First-principles data

formula  symmetry  system  method  remark  result  experiment
ordered Cd0.5Zn0.5Se  P-4m2  uniaxial strain ε = -1% along [001]  DFT (PBEsol)  -  bulk modulus 59 GPa  -
rock-salt NaBr  Fm-3m  -  r2SCAN+rVV10  -  volume 26 Å³/atom  volume = 26.64 Å³/atom (diffraction)
VZrC2  P4/mmm  -  PET-OMat-S (machine-learned potential)  -  shear modulus (Hill average) 163.8 GPa; Young's modulus (Hill average) 399.5 GPa; elastic constant C11 444.6 GPa; elastic constant C12 154.7 GPa; elastic constant C13 107.0 GPa; elastic constant C33 508.2 GPa  -
zinc(II) selenide  -  -  PET-OMat-S (machine-learned potential)  -  mean lattice thermal conductivity at 300 K 15.96 W/(m K); mean lattice thermal conductivity at 300 K with a single isotope of each element 16.79 W/(m K)  thermal conductivity = 0.19 W/(cm K) (298 K)
ordered Sn0.5Ge0.5O2  I4_1/a  -  PET-OMAD-S (machine-learned potential)  -  shear modulus (Hill average) 52.86 GPa; Young's modulus (Hill average) 145.0 GPa; elastic constant C11 365.4 GPa; elastic constant C12 166.2 GPa; elastic constant C13 122.3 GPa; elastic constant C33 216.9 GPa  -
BeTe  F-43m  +1% uniaxial strain along [111]  PBE+SOC  -  hole mass (harmonic mean over directions) 0.260 m_e  -
ordered Cd0.5Hg0.5Se0.5Te0.5  P3m1  -  DFT (PBEsol)  -  shear modulus (Hill average) 13.51 GPa; Young's modulus (Hill average) 36.86 GPa; elastic constant C11 63.87 GPa; elastic constant C12 38.33 GPa; elastic constant C13 31.80 GPa; elastic constant C33 76.92 GPa  -
α-cesium chloride  Pm-3m  -  PET-OMAD-S (machine-learned potential)  -  volume 34 Å³/atom  volume = 35.04 Å³/atom (diffraction)
hcp cadmium metal  P6_3/mmc  uniaxial strain ε = +0.8% along [0001]  DFT (PBEsol)  -  lattice constant a 2.935 Å; lattice constant c 5.691 Å; density 8.795 g/cm³; mean distance to the nearest neighbour 2.935 Å; shortest distance from Cd to its first shell of neighbours 2.935 Å; longest distance from Cd to its first shell of neighbours 3.312 Å  unstrained Cd (distorted hexagonal, P63/mmc): density = 8.65 g/cm³; unstrained Cd (hcp, P63/mmc): a = 2.979, c = 5.617 Å (298 K)
TaNaN2  R-3m  -  SevenNet-l3i5 (machine-learned potential)  -  formation energy -0.9 eV/atom  -
HfZr2CN2  I4/mmm  -  vdW-DF-cx  -  volume 12 Å³/atom  -
lithium carbodiimide  I4/mmm  sheared by +1.8% between the [100] and [001] axes  GW (G0W0@PBE)  doubtful: the step to a band edge, which was taken from another method's bands, may not hold here  calculated band gap 5.9 eV  -